Calculated properties

Within DFT (r2SCAN), the (11-20) surface of RaIn2P2 in P63/mmc is found to have a surface formation energy of 0.66 J/m2.
Within hybrid DFT (HSE06), orthorhombic InOF in No. 70 is found to have a theoretical bandgap of 3.13 eV.
Within r²SCAN+rVV10, sphalerite-type CdTe is found to have a surface energy weighted by Wulff facet area fractions of 0.38 J/m2, a flatness of the Wulff polyhedron of 1, an equilibrium crystal shape (ECS) elongation of 1, a Wulff crystal sphericity of 0.922 and a 5 nm particle formation energy of -0.410 eV atom⁻¹.
The (01-18) face of rhombohedral Co<sub>2</sub>Fe<sub>7</sub>Lu<sub>3</sub> in No. 166 was studied in DFT (r2SCAN), where its surface formation energy equals 2.00 J/m2.
Within RPA, on RPBE's structures, the (1 0 0) face of cubic Ta<sub>3</sub>HfC<sub>4</sub> in No. 221 (sites: 1) is found to have a RPA adsorption energy of H of 0.05 eV.
Within G₀W₀@r²SCAN, rhombohedral SrBa<sub>2</sub>TeO<sub>6</sub> in No. 148 is found to have a theoretical fundamental band gap from G₀W₀ of 6.16 eV.
hexagonal Fe<sub>3</sub>Mn<sub>2</sub>Ge in No. 194 was studied in DFT (r2SCAN) (remark: the magnetic order is undecided), where its site magnetic moment (max.) equals 3.71 μ_B, its volume magnetization μ<sub>0M</sub> equals 2.11 T, its absolute DOS spin polarization at E<sub>F</sub> equals 14 % and its min(E<sub>non</sub>-FM) − E<sub>FM</sub> equals 3 meV per magnetic atom.
triclinic ordered Ga<sub>1.5</sub>Al<sub>0.5</sub>O<sub>3</sub> in No. 2 was studied in DD-r²SCANH with spin-orbit coupling, where its theoretical bandgap equals 6.12 eV. Experiment gives Ga1.5Al0.5O3 (alloy, monoclinic beta, C2/m) a band gap of 5.15 eV (film, XPS energy loss onset).